Simulation summary

Calculations on a carbon-for-cadmium substitution in cadmium telluride with r2SCAN+rVV10 with HSE06 band edges (remark: spin-orbit coupling matters here, and is left out) yield a (1+/0) donor level above the valence band of 0.56 eV and a (1+/0) donor level below the conduction band of 1.01 eV.

With PBEsol on rescaled r2SCAN geometries, we obtain for cleavage fracture on a (0001) plane decorated with Hf_Ru substitutional defects in ruthenium (P6₃/mmc) (1 Hf per 4 primitive in-plane unit cells (planar density 3.95 × 10¹⁴ cm⁻²), electrically neutral cell, fracture plane between layers initially 2.13 Å apart) (remark: the same calculation in r2SCAN missed its lab check) a change in relaxed work of separation per Hf atom (bulk-to-surface segregation energy, negative if embrittling) of -0.84 eV and a relative shift of the relaxed separation work from the pure-crystal value of -8.7 %.

Calculations on an N atom (bonded to H, and to 3 Ir of the surface) of intact adsorbed NH on Ir(111), with a quarter layer of O in fcc hollows (2×2) (coverage 0.98 per nm²) with PBEsol ΔSCF on r2SCAN+rVV10 geometries (remark: not checked against measurements) yield a N 1s BE shift from N with 3 bonded H neighbors in NH₃ vapor (WF of the adsorbate-free surface added) of -1.48 eV.

Calculations on silicon on the hafnium site complexed with a titanium-for-hafnium substitution in hafnium silicate (I4₁/amd) (ground-state structure at each charge state q) with DD-r2SCAN (remark: not checked against measurements) yield a lowest eigenvalue of the elastic dipole tensor in charge state 0 (positive for lattice expansion) of -32.2 eV, an intermediate eigenvalue of the elastic dipole tensor in charge state 0 (positive for lattice expansion) of -26.2 eV and a largest principal value of the elastic dipole tensor in charge state 0 (positive for lattice expansion) of -5.7 eV.

Calculations on the reaction S-H* + ZnEt2 → S-ZnEt* + C2H6 (first ligand exchange) on zinc-blende ZnS(110) surface at a H₂S coverage of one per top Zn, with one third of the H₂S present as SH + H (periodic surface cell, 1.22 nm²) with r2SCAN+rVV10 (remark: the reference surface relaxed to a lower form) yield a QTAIM (Bader) charge of the reacting H atom at the transition state of 0.20 e, a QTAIM (Bader) charge of the reacting Zn atom at the transition state of 0.86 e and a QTAIM (Bader) charge of the reacting C atom at the transition state of -0.34 e.

In the lab, Ni2Si (Pnma) shows a = 5.001, b = 3.727, c = 7.054 Å (powder, Guinier X-ray diffraction, on the paper's own axes). With DFT-r2SCAN, we obtain for Ni2Si (Pnma) (Co2Si-type structure, axes b < a < c) an a-axis length of 4.934 Å, a lattice parameter b of 3.696 Å and a unit-cell edge length c of 7.003 Å.

With one-shot HSE06 on r2SCAN+rVV10 orbitals and geometries, we obtain for an isolated slab with 6 metal-atom layers built from bulk non-polar Pbcn ZrO₂ in the (100) orientation (HF adsorbed on both surfaces at 1 per 29 Å² each, indexed to lattice parameters 5.0, 5.6 and 5.2 Å) (remark: not checked against measurements; the Pbcn crystal isn't quite a minimum; the bare film is only metastable) an adsorption energy per HF relative to the bare film (negative if favorable) of -2.608 eV.

With ωB97M-V/SMD//B3LYP-D4, we obtain for the aqueous oxidation of the Ge-Si bond of Ge(OH)-Si at a corner of a ten-atom cage cut from silicon and capped with H, as on a (111) face, with Si elsewhere (a cluster model of SiGe) by peracetic acid (microsolvated by 3 additional H2O, c(etchant) = 1 mol/L, oxidation in multiple steps) (remark: this method missed its lab check; ωB97M-V's barriers for Ge and SiGe are far above those from measured etch rates) a Gibbs energy of activation at 25 °C taken as the largest increase from the reactants or any preceding minimum of 77.3 kJ mol⁻¹, a log10(k_Eyring/s⁻¹) per bond at 25 °C with 1 mol/L etchant of -0.7 and a log_10 of the second-order transition-state theory rate constant per bond in M⁻¹ s⁻¹ (25 °C, dilute limit) of -0.7.

Calculations on a substitutional arsenic dopant complexed with a substitutional platinum dopant in silicon (M_tot = 1 μ_B at q = 0, M_tot = 2 μ_B at q = -1) with DD-r2SCAN (remark: the spin is unsure) yield a (0/1-) acceptor level above the valence band of 0.97 eV and a (0/1-) acceptor level below the conduction band of 0.18 eV.

With r2SCAN on HSE06 geometries, we obtain for a carbon-for-silicon substitution complexed with a hafnium-for-silicon substitution in beta-silicon nitride (charge -1, spin 1/2, about Cs symmetry, nucleus: Si with 4 N at 1.73 to 1.78 Å, 2.89 Å from the atom with the most spin, mean of 2 alike) a Voronoi spin population of the atom of 0.024 electrons.

With DFT-HSE06, we obtain for a hafnium-for-silicon substitution complexed with a zirconium-for-silicon substitution in α-quartz silica (charge +1, spin 1/2, about C1 symmetry, nucleus: Si with 4 O at 1.60 to 1.62 Å, 3.28 Å from the atom with the most spin) (remark: the isotropic part lacks core polarization) a smallest-magnitude principal value of the ²⁹Si hyperfine tensor of 0.61 MHz, a ²⁹Si hyperfine parameter A_2 (principal values ordered by magnitude) of 1.83 MHz and a ²⁹Si principal hyperfine coupling constant of largest magnitude of 1.98 MHz.

Calculations on an O atom (bonded to 2 In and 1 Zn at 2.00 to 2.12 Å) in amorphous 3:1:1 indium-gallium-zinc oxide (quenched sample no. 7, free of defects) with HSE06 on r2SCAN geometries (remark: such values missed their lab check; a learned potential made the glass) yield a nuclear quadrupole coupling constant C_Q of ¹⁷O of 5.67 MHz.

Calculations on the reaction Mg(dmae)2* + 2 H* (on O) → Mg vacancy holding 2 H + Mg(dmae)2(g) (dmae = 2-dimethylaminoethoxide) at a top Mg atom (originally bonded to 5 O) on bare MgO(100) (1.41 nm² cell) with HSE06-D3(BJ)//r2SCAN+rVV10 (remark: not checked against measurements; a state may be metastable; crowded by its periodic images) yield a desorption energy of the volatile etch product of 4.12 eV.

Calculations on an In atom (bonded to 6 O at 2.10 to 2.30 Å) in amorphous In-Ga-Zn oxide (In:Ga:Zn = 2:1:3) (defect-free, quenched sample 3) with DFT-r2SCAN (remark: such values missed their lab check, which had only other elements; a learned potential made the glass) yield an indium-115 quadrupolar coupling C_Q of -141 MHz and an electric field gradient asymmetry parameter of 0.53.

Calculations on a Zn atom (bonded to 4 O at 1.87 to 2.12 Å) in amorphous ternary oxide containing gallium and zinc in a mole ratio of 1 to 5 (quenched sample no. 7, free of defects) with DFT-r2SCAN (remark: such values missed their lab check; a learned potential made the glass) yield a C_Q (e²qQ/h) of ⁶⁷Zn of 25.2 MHz and an electric field gradient asymmetry parameter of 0.89.

With binary-encounter-Bethe (BEB) theory on G0W0 levels//ωB97X-D3(BJ), we obtain for gaseous TaCl5(CO) (name: carbonylpentachlorotantalum) (remark: not checked against measurements) a total cross section for ionization by electron impact at 100 eV of 23.2 Å², a total cross section for ionization by electron impact at 200 eV of 18.1 Å², a total cross section for ionization by electron impact at 500 eV of 10.5 Å² and a total cross section for ionization by electron impact at 1000 eV of 6.34 Å².